CaNiGe in Pnma was studied in r²SCAN, where its net magnetization equals 0.00 μ_B/atom.

Within r²SCAN, HgCd(SCN)₄ in I222 is found to have a theoretical VBM–CBM gap of 2.50 eV. In the lab, HgCd(SCN)4 (I-4) shows a band gap of 3.27 eV.

Within r²SCAN, BeInGaF4 in Pnma is found to have a net magnetization of 0.00 μ_B/atom.

CuS in Amm2 was studied in GGA-PBEsol, where its resistivity of a square wire of width 8 nm at 300 K equals 31.4 uOhm cm.

KReO₄ in C2/m was studied in r²SCAN, where its mean atomic volume equals 17.1 Å^3/atom. Measurements on KReO4 (I41) find a volume of 16.84 Å³/atom (diffraction).

tetragonal zircon BiVO₄ in I4₁/amd was studied in r2SCAN with independent particles and HSE06's gap, where its Abbe number Vd equals 17.6.

SrHCl in P4/nmm was studied in r2SCAN, quasi-harmonic to first order, where its r2SCAN-calculated average linear thermal expansivity at T = 300 K equals 21.2 ppm/°C and its r2SCAN Grüneisen parameter γ at 300 K equals 1.65.

Within HSE, Rb₂Hg₂PdCl₈ in C2/m is found to have a theoretical VBM–CBM gap of 3.29 eV.

Within HSE, Sc(CN₂)F in C2/m is found to have a theoretical minimum direct energy gap of 4.92 eV, a mass per unit volume of 2.35 g/cm3 and an E_hull (compound itself excluded from the hull) of 40 meV atom⁻¹.

Th2AsS in P4/mmm was studied in r²SCAN, where its heat of formation equals -1.80 eV atom⁻¹.

GaAlF₄ in P4/mmm was studied in r2SCAN+rVV10, where its mass per unit volume equals 3.63 g/cm3, its E_hull (compound itself excluded from the hull) equals 181 meV atom⁻¹ and its cohesive energy equals 4.80 eV atom⁻¹.

Na₄SnSb₃ in Pmm2 was studied in r2SCAN+rVV10, where its heat of formation equals -0.39 eV atom⁻¹.

Cs2BaP6 in P6/mmm (temperature: 300) was studied in Boltzmann equation in PET-MAD, on a structure that the potential relaxed and DFT didn't, where its average κL at 300 K (MLIP, BTE) equals 0.87 W/m·K, its largest eigenvalue of the κl tensor at 300 K (MLIP + BTE) equals 1.43 W/m·K, its phonon thermal conductivity κph in the direction where it is lowest, from the Boltzmann equation with an ML potential at 300 K equals 0.60 W/m·K, its ratio of maximum to minimum directional lattice thermal conductivity at 300 K from the Boltzmann transport equation with a machine learning interatomic potential equals 2.41, its κL,avg (300 K, isotopically pure, BTE, MLIP) equals 0.88 W/m·K and its phonon ⟨Γ/ω⟩ at 300 K (MLIP, BTE) equals 6.5 %.

Within r2SCAN+rVV10, NbOCl₂ in C2 is found to have a mass per unit volume of 3.71 g/cm3, an E_hull (compound itself excluded from the hull) of -37 meV atom⁻¹ and a cohesive energy of 5.19 eV atom⁻¹.

LaSbO₃ in P2₁/c was studied in r²SCAN, where its clamped-ion dielectric permittivity ε(∞) equals 4.13, its frequency of the lowest-lying optic mode at the zone centre equals 45 1/cm, its highest zone-centre phonon wavenumber with the longitudinal-optical (LO) correction equals 786 1/cm and its average frequency ω_avg of the polar lattice vibrations equals 123 1/cm.

Within isotropic Eliashberg theory in PBEsol, half-Heusler CuCdSb is found to have an isotropic Eliashberg Tc of 0.0 K.